Simulation summary

* zinc-blende indium phosphide: PBEsol ρ_calc 4.778 g cm⁻³, ⟨dNN⟩ 2.544 Å, lattice parameter a 5.874 Å, ⟨d⟩ from the In site to its 4 NNs 2.544 Å [experimental value: density = 4787 kg/m³ (cubic -43m), a = 5.87 Å (cubic, single crystal)]
* CsCl-type LaTl in Pm-3m: PBEsol ρ_calc 9.472 g cm⁻³, ⟨dNN⟩ 3.394 Å, lattice parameter a 3.919 Å, ⟨d⟩ from the La site to its 8 NNs 3.394 Å [experimental value: a = 3.922 Å (CsCl type, 298 K)]
* WSiC2 in P3m1, #156: r2SCAN ρ_calc 8.475 g cm⁻³, ⟨dNN⟩ 1.937 Å, lattice parameter a 3.106 Å, unit cell dimension c 11.07 Å, ⟨d⟩ from the W site to its 4 NNs 2.041 Å
* TaReMoP3 in P-6, #174: PBEsol ρ_calc 10.68 g cm⁻³, ⟨dNN⟩ 2.444 Å, lattice parameter a 5.607 Å, unit cell dimension c 3.177 Å, ⟨d⟩ from the Re site to its 6 NNs 2.434 Å
* ZrCoAs in F-43m: PBEsol ρ_calc 7.785 g cm⁻³, ⟨dNN⟩ 2.498 Å, lattice parameter a 5.769 Å, ⟨d⟩ from the As site to its 4 NNs 2.498 Å
* rock-salt niobium carbide, uniaxial [001] strain of +1.5%: PBEsol ρ_calc 7.826 g cm⁻³, ⟨dNN⟩ 2.220 Å, min. Nb–1NN distance 2.220 Å, longest Nb bond length in the first coordination shell 2.258 Å, avg. transverse strain εT -0.218 % [experimental value: unstrained NbC (face-centred cubic, Fm-3m): density = 7.85 g/cm³]
* rock-salt TaC in Fm-3m, +2.4% uniaxial strain along [001]: PBEsol ρ_calc 14.40 g cm⁻³, ⟨dNN⟩ 2.212 Å, min. Ta–1NN distance 2.212 Å, longest Ta bond length in the first coordination shell 2.273 Å, avg. transverse strain εT -0.363 % [experimental value: unstrained TaC (fcc, Fm-3m): density = 14.5 g/cm³]
* O3-NaScO2 in R-3m, #166: PBEsol ρ_calc 3.579 g cm⁻³, ⟨dNN⟩ 2.198 Å, lattice parameter a 3.146 Å, unit cell dimension c 16.23 Å, ⟨d⟩ from the Sc site to its 6 NNs 2.123 Å [experimental value: a = 3.166, c = 16.27 Å (diffraction)]
* chalcopyrite lithium aluminum telluride: PBEsol ρ_calc 4.064 g cm⁻³, ⟨dNN⟩ 2.653 Å, lattice parameter a 6.341 Å, unit cell dimension c 11.75 Å, ⟨d⟩ from the Li site to its 4 NNs 2.739 Å [experimental value: a = 6.351, c = 11.691 Å]
* L11 NiCu: PBEsol ρ_calc 9.433 g cm⁻³, ⟨dNN⟩ 2.472 Å, lattice parameter a 2.472 Å, unit cell dimension c 12.20 Å, ⟨d⟩ from the Ni site to its 12 NNs 2.478 Å
* zinc-blende ZnS in F-43m, #216, (001) in-plane biaxial strain of +2%: PBEsol ρ_calc 4.145 g cm⁻³, ⟨dNN⟩ 2.333 Å, min. Zn–1NN distance 2.333 Å, longest Zn bond length in the first coordination shell 2.333 Å, relative change in the (001) interplanar spacing -2.471 % [experimental value: unstrained ZnS (sphalerite, F-43m): density = 4.09 g/cm³]
* ordered Zn0.5Cd0.5Te in P-4m2, #115: PBEsol ρ_calc 5.805 g cm⁻³, ⟨dNN⟩ 2.685 Å, lattice parameter a 4.429 Å, unit cell dimension c 6.315 Å, ⟨d⟩ from the Zn site to its 4 NNs 2.648 Å
* GeIn in Pm-3m, #221: PBEsol ρ_calc 7.131 g cm⁻³, ⟨dNN⟩ 3.049 Å, lattice parameter a 3.521 Å, ⟨d⟩ from the Ge site to its 8 NNs 3.049 Å
* VNb2CN2 in I4/mmm, #139: r2SCAN ρ_calc 7.359 g cm⁻³, ⟨dNN⟩ 2.096 Å, lattice parameter a 3.058 Å, unit cell dimension c 13.36 Å, ⟨d⟩ from the V site to its 6 NNs 2.183 Å
* TaGeSi in P4/nmm: PBEsol ρ_calc 10.30 g cm⁻³, ⟨dNN⟩ 2.694 Å, lattice parameter a 3.304 Å, unit cell dimension c 8.322 Å, ⟨d⟩ from the Ta site to its 10 NNs 2.727 Å
* rock-salt yttrium antimonide in Fm-3m, #225: PBEsol ρ_calc 6.110 g cm⁻³, ⟨dNN⟩ 3.059 Å, lattice parameter a 6.118 Å, ⟨d⟩ from the Y site to its 6 NNs 3.059 Å [experimental value: density = 5.97 g/cm³ (cubic), a = 6.165 Å (NaCl type)]